PBE+D3(BJ) run on InAlSb2 (R3m, no. 160) finished: average volume per atom = 32 Å³/atom
BLYP run on Zn2SeS (Cm, no. 8) (remark: doubtful: it includes the strain energy of another functional's geometry) finished: heat of formation = -0.8 eV/atom
GGA-PBEsol run on MnCoPt2Pd2Ni2 (Pmmm, no. 47), superlattice, 2/2 stacking finished: magnetic moment per atom = 1.0 μB/atom
GFN1-xTB (tight binding) run on WMoS4 (P-6m2, no. 187) (remark: doubtful: it relaxed to a cell whose proportions differ from the given one's by over 8%) finished: VRH shear modulus G = 30.97 GPa, Hill Young's modulus EH = 79.15 GPa, elastic stiffness constant C11 = 177.5 GPa, elastic stiffness constant C12 = 40.77 GPa, elastic stiffness constant C13 = 13.67 GPa, elastic stiffness constant C33 = 85.77 GPa
GGA-PBEsol run on CoNiTa4 (P4/mmm, no. 123), superlattice, 1/1 stacking finished: electronic density of states near the Fermi level (within about 0.4 eV) = 1.161 states/eV per atom, spin polarization near EF = 5.85 %, largest on-site spin moment = 0.652 Bohr magnetons
LDA run on Pb4S2SeTe (Pm, no. 6) (remark: doubtful: it includes the strain energy of another functional's geometry) finished: heat of formation = -0.5 eV/atom
GGA-PBEsol run on LiAu3 (P63/mmc, no. 194) finished: density ρ = 15.61 g/cm3, average nearest-neighbor distance = 2.764 angstrom, unit-cell edge length a = 5.570 angstrom, unit-cell edge length c = 4.734 angstrom, average bond length from Au to its 12 closest atoms = 2.825 angstrom
LDA run on NbMoSe2S2 (Cm, no. 8), superlattice, 1/1 stacking finished: computed band gap = 0.0 eV
LDA run on Hf2PtGa (Pmmm, no. 47) (remark: doubtful: it includes the strain energy of another functional's geometry) finished: heat of formation = -0.7 eV/atom
SevenNet-l3i5 (machine-learned potential) run on Li2SrNb2O7 (I4/mmm, no. 139) finished: average volume per atom = 12 Å³/atom; vs expt.: volume 11.76 Å³/atom (diffraction)
GGA-PBE run on Ta2CN (P-6m2), 3 + 3 superlattice finished: average volume per atom = 11 Å³/atom
GGA-PBE run on FeCoPtNi (Pmmm, no. 47) finished: heat of formation = -0.1 eV/atom
RPBE+D3 run on Bi2Te3, sheet, two layers, turned 180°, Te over a deeper Te (remark: doubtful) finished: electron affinity = 3.6 eV
GGA-PBE run on CuAgAl2Se4 (I-4, no. 82), superlattice, 1/1 stacking finished: average volume per atom = 24 Å³/atom
GGA-PBEsol run on Ca2TeSe (P4/mmm, no. 123), superlattice, 1/1 stacking finished: computed band gap = 1.6 eV
PET-MAD-S 1.6 (machine-learned potential) run on anatase-type zirconium dioxide finished: average volume per atom = 14 Å³/atom; vs expt.: ZrO2 (P21/c): volume 11.70 Å³/atom (diffraction)